Simulation summary

| Compound | Space group | Case | Theory | Remark | Theoretical band gap [eV] | experimental value |
|---|---|---|---|---|---|---|
| rhombohedral CaSb₂RuO₆ | R3, no. 146 | - | r2SCAN meta-GGA | - | 0.0 | - |
| orthorhombic zirconium dioxide (ZrO₂) | Pca2₁, no. 29 | - | BLYP | - | 3.8 | ZrO2 (phase not stated): band gap = 5.8 eV (gate oxide) |
| monoclinic ordered Si₀.₅Ge₀.₂₅Sn₀.₂₅ | P2/m, no. 10 | - | r2SCAN+rVV10 | - | 0.0 | - |
| orthorhombic Sr₂CoO₃H | Immm, no. 71 | - | r2SCAN+SOC | doubtful | 0.0 | - |
| orthorhombic Y₂ErZn₆Al₆ | Fmmm, no. 69 | - | HISS | - | 0.0 | - |
| rhombohedral GaCoF₆ | R-3, no. 148 | - | WC | - | 0.0 | - |
| MgPb2S2Se | I4mm | - | HSE06 hybrid DFT | - | 1.5 | - |
| orthorhombic Ba₃SiO | Imma, no. 74 | - | HSE06 hybrid DFT | - | 0.4 | Ba3SiO (orthorhombic inverse perovskite, Pnma): band gap = 0.62 eV (ceramic, 300 K, diffuse reflectance) |
| thoreaulite (Ta₂SnO₆) | - | +1% uniaxial strain along [010] | HSE06 hybrid DFT | - | 3.1 | - |
| tetragonal Ti₄RuAu | P4/mmm, no. 123 | +1.2% uniaxial strain along [001] | GGA-PBEsol | - | 0.0 | - |
| trigonal Ta₂Sn₂S₇Se | P3m1, no. 156 | at 1 GPa | GGA-PBEsol | - | 0.0 | - |
| hexagonal molybdenum mononitride (MoN) | P6₃/mmc, no. 194 | - | HSE12 | - | 0.0 | MoN (P63mc): band gap = 0 eV (a metal, no gap) |
| triclinic Li₂ZnSiTe₄ | P1, no. 1 | - | HSE06 hybrid DFT | - | 1.4 | - |
| cubic V₂Ti₂O₇ | Fd-3m, no. 227 | on the lattice of Al2Ti2O7 | HSE06 hybrid DFT | - | 2.4 | - |
| trigonal Hg₂Zn₂SeTe₃ | P3m1, no. 156 | - | HSE06 hybrid DFT | - | 0.3 | - |
| orthorhombic VW₃Se₈ | Pmm2, no. 25 | -1.5% biaxial strain in the (010) plane, other dimensions held | r2SCAN+rVV10 | - | 0.0 | - |